Task: estimate the M05-2X result for hexagonal HfCuLa3S7 in #173.
Answer: calculated E_gap 5.07 eV

Q: What does PBEsol give for tetragonal AlGaZnS4 in #82 (external pressure of 0.5 GPa)?
A: The orientationally averaged effective hole mass (harmonic average) is 0.492 m_0.

Q: What does LDA give for TlRbLi2Te2 in P4mm?
A: The minimum optical phonon frequency ω_min at the Γ point (imaginary modes negative) is 33.12 1/cm.

Task: estimate the vdW-DF3-opt2 result for Cs2NbBr2I4 in I4/mmm.
Answer: formation energy from the elements -1.43 eV per atom

As measured, unstrained PtSe2 (P-3m1) has a volume of 20.18 Å³/atom (diffraction).
Q: What does rev-vdW-DF2 give for 1T-platinum(IV) selenide ((0001) plane strained biaxially by +0.75%)?
A: The volume per atom is 20.6 Å3/atom.

Task: estimate the rev-vdW-DF2 result for trigonal PtSnZrS6 in #156 ((0001) plane strained biaxially by -0.5%).
Answer: calculated minimum direct band gap 1.159 eV

Q: What does r2SCAN give for orthorhombic CrRuAs2 in #26 (remark: doubtful)?
A: The volume per atom is 15.7 Å3/atom.

Q: What does SevenNet-l3i5 (machine-learned potential) give for tetragonal Nb9Mo in #123 (remark: without LO-TO splitting)?
A: The ω_max(Γ) is 199 1/cm.

Q: What does DD-r2SCANH give for orthorhombic ScMgNO in #57 (external pressure of 6 GPa)?
A: The calculated E_gap is 3.30 eV.

Task: estimate the HSE06 result for LaInGa in P63/mmc (remark: doubtful: it includes the strain energy of another functional's geometry).
Answer: formation energy from the elements -0.65 eV per atom

Q: What does PBEsol give for trigonal ordered Mg0.125Cd0.5Zn0.375Te in #156?
A: The orientationally averaged effective hole mass (harmonic average) is 0.227 m_0.

Q: What does TM give for Cu2Ni3Sn2 in C2/m?
A: The DOS near EF (about ±0.2 eV) is 0.595 states/eV per atom.

Q: What does r2SCAN give for rhombohedral In4BSb5 in #166?
A: The DOS near EF (about ±0.2 eV) is 0.510 states/eV per atom.

Q: What does r2SCAN give for orthorhombic ordered Cd0.5Hg0.5Se0.5Te0.5 in #25 ((010) plane strained biaxially by +3%)?
A: The volume per atom is 33.4 Å3/atom.

Task: estimate the LDA result for NaC9H7O7 in P-1 (-1.5% uniaxial strain along [001]) (remark: doubtful).
Answer: electron effective mass m* 9.05 m_0

Task: estimate the WC result for monoclinic ordered Mg0.5Cd0.5Te0.25Se0.75 in #8 (remark: doubtful: it includes the strain energy of another functional's geometry).
Answer: formation energy from the elements -0.79 eV per atom

Q: What does LDA give for tetragonal Al2AgSe4 in #111?
A: The bulk modulus B is 44 GPa.

Q: What does r2SCAN give for monoclinic AlIn5P6 in #6?
A: The volume per atom is 24.8 Å3/atom.

Q: What does HISS give for monoclinic stannic fluoride in #15 (external pressure of 3 GPa)?
A: The electron effective mass m* is 0.53 m_0.

Experiment gives unstrained CdSnP2 (chalcopyrite, I-42d) a band gap of 1.17 eV (direct, lowest interband transition A).
Q: What does vdW-DF2 give for chalcopyrite cadmium tin diphosphide ((100) plane strained biaxially by +2%)?
A: The calculated E_gap is 0.31 eV.

Q: What does r2SCAN give for rhombohedral IrCoW2Si2 in #166 (at the lattice parameters of W2CoNiSi2)?
A: The mean nearest-neighbour distance is 2.368 Å and the average distance from the Ir site to its 8 nearest neighbors is 2.465 Å.

Q: What does PBEsol give for wurtzite zinc(II) sulfide ((11-20) plane strained biaxially by -1.5%)?
A: The out-of-plane strain normal to (11-20) is 1.346 %.

Q: What does PET-OMAD-S (machine-learned potential) give for monoclinic Ge4Si7C in #6?
A: The formation energy from the elements is 0.15 eV per atom.

Task: estimate the MACE-MPA-0 (machine-learned potential) result for orthorhombic Au3AgNi2Cr2 in #69 (at the lattice parameters of Cr2Pd2AgAu3).
Answer: Hill-averaged shear modulus GH 36.74 GPa, Hill-averaged Young's modulus 96.48 GPa, Poisson's ratio (Hill) 0.313, isotropic aggregate VP 3.434 km s⁻¹, polycrystalline transverse sound velocity 1.792 km s⁻¹ and θD from the mean sound velocity 233.5 K

Task: estimate the r2SCAN+D4 result for triclinic C8Br8O2Te2 in #2 (remark: doubtful: it includes the strain energy of another functional's geometry).
Answer: formation energy from the elements 0.06 eV per atom

Task: estimate the DD-RSH-CAM result for tetragonal SiH8 in #119 (external pressure of 1 GPa).
Answer: calculated E_gap 10.77 eV

Q: What does rev-vdW-DF2 give for monoclinic ordered Bi4Te0.5Se1.5P in #6?
A: The formation energy from the elements is -0.09 eV per atom.

Task: estimate the TPSSh result for orthorhombic scandium sesquitelluride in #70.
Answer: calculated E_gap 0.55 eV

As measured, unstrained ZnV2O6 (C2/m) has a smallest direct gap of 2.6 eV (powder, diffuse reflectance).
Q: What does vdW-DF-C09 give for brannerite-type ZnV2O6 in C2/m (+3% biaxial strain in the (010) plane)?
A: The calculated minimum direct band gap is 2.423 eV.

Task: estimate the r2SCAN result for tetragonal ordered Ga0.2Al0.8As in #119 (under uniaxial strain of +1% in the [110] direction).
Answer: volume per atom 22.9 Å3/atom

Q: What does r2SCAN give for monoclinic TiZrBaO5 in #15 (remark: doubtful)?
A: The orientationally averaged effective hole mass (harmonic average) is 0.967 m_0.

Task: estimate the PBEsol result for monoclinic Pd8SbP2 in #12 ((100) plane strained biaxially by +0.75%).
Answer: DOS near EF (about ±0.4 eV) 0.390 states/eV per atom, E_strain 1.422 meV/atom and average in-plane normal stress (+ tensile, − compressive) 1.952 GPa